Simulation summary

| compound | symmetry | case | method | remark | result | experiment |
|---|---|---|---|---|---|---|
| HfTiS4 | P3m1 | - | HSE06 | - | calculated direct band gap 1.303 eV | - |
| Cu2Al2SbPCl2 | C2, #5 | -1.6% (100) biaxial strain | GGA-PBE | - | total energy per atom referenced to zero strain 3.463 meV/atom; mean biaxial stress (tension positive) -1.282 GPa | - |
| Hf3SnO8 | P-43m, #215 | - | BLYP | - | calculated direct band gap 3.698 eV | - |
| Cs2TlMnCl6 | Fm-3m | - | revPBE | - | density of states within about 0.2 eV of the Fermi energy 0.221 states/eV per atom; near-E_F spin polarization 100 %; largest single-site spin moment (m_max) 3.681 μB | - |
| SrSnO3 | Cmcm, #63 | - | r²SCAN | - | energy per atom referenced to the Pm-3m structure 33.74 meV/atom | - |
| Ta2VN3 | P-6m2 | - | PET-MAD-S 1.6 (machine-learned potential) | - | lowest zone-center optical phonon frequency (negative if imaginary) 123.2 cm⁻¹ | - |
| CoNi3GeSi3 | Pm, #6 | +1.2% (001) biaxial strain | LDA | - | d_max from Si to its first coordination shell 2.750 Å; out-of-plane strain normal to (001) -1.192 % | - |
| Cd2HgS3 | P3m1, #156 | - | Stillinger-Weber (force field) | - | atomic volume 24.9 A^3/atom | - |
| Na2Li2Se3O | P3m1, #156 | - | MACE-MPA-0+D3(BJ) (machine-learned potential) | without LO-TO splitting | ω_max(Γ) 606 cm⁻¹ | - |
| Fe3Co7 | Amm2, #38 | - | EAM (force field) | without LO-TO splitting | ω_max(Γ) 310 cm⁻¹ | - |
| ilmenite-type CdTiO3 | - | - | PBE0 | - | calculated band gap E_g 5.39 eV | CdTiO3 (R-3): band gap 3.98 eV (film, 125.07 nm, UV-Vis transmission) |
| VZnAs | C2, #5 | - | MACE-MPA-0 (machine-learned potential) | - | atomic volume 14.6 A^3/atom | - |
| Cs4NbPtF12 | P-3m1 | - | r²SCAN | - | density of states within about 0.4 eV of the Fermi energy 0.341 states/eV per atom | - |
| monoclinic HfO2 | - | +5.4% [001]/[010] shear strain | GGA-PBE | - | total energy per atom referenced to zero strain 9.559 meV/atom; shear stress 4.755 GPa | - |
| ZrNb5CN5 | P4mm, #99 | +1.6% strain along the [001] axis, no transverse cell relaxation | MACE-MPA-0 (machine-learned potential) | - | total energy per atom referenced to zero strain 3.416 meV/atom; uniaxial stress (tension positive) 5.720 GPa | - |
| ordered Mg0.5Zn0.5O | P-4m2, #115 | - | r²SCAN | - | atomic volume 11.8 A^3/atom | - |